DFT results

[r2SCAN] ilmenite-type MgGeO3 (R-3) (remark: without LO-TO splitting): highest-frequency Γ mode without LO–TO splitting = 714 cm⁻¹ [measured: highest zone-centre phonon = 719 cm⁻¹ (powder, 293 K, Raman spectroscopy)]